Calculated properties

- Ti2WAl2 (C2/m), at 10 GPa: BEEF-vdW DOS within ~0.2 eV of EF 0.690 states/eV per atom
- MnZnCd2In3 (C2/m): MACE-MPA-0 (machine-learned potential) lowest ω_opt(Γ) (< 0 if imaginary) -27.99 cm-1
- Tl2AsBi (I-42d), -1.2% biaxial strain in the (110) plane: PET-OMat-S (machine-learned potential) cell volume per atom 37 Å³ per atom
- InAu2Sb (P4/mmm), +0.5% uniaxial strain along [100]: DFT-PBEsol DOS within ~0.2 eV of EF 0.395 states/eV per atom, mean carrier speed at the Fermi energy 10.63 10⁵ m/s
- Ba2WO5 (Pnma): MS-B86bl calculated E_gap 3.1 eV; vs observed: band gap 3.9 eV (powder, UV-vis diffuse reflectance)
- PtPd2Cu9 (P4/mmm), -2% uniaxial strain along [100]: DFT-PBEsol cell volume per atom 12 Å³ per atom
- ScGaB2O6 (R-3): MS2 (remark: doubtful) directional harmonic mean hole mass ⟨1/mh*⟩⁻¹ 2.231 m0
- La2CoIr3B4C2 (P42/nnm): DFT-PBEsol ΔHf -0.5 eV/atom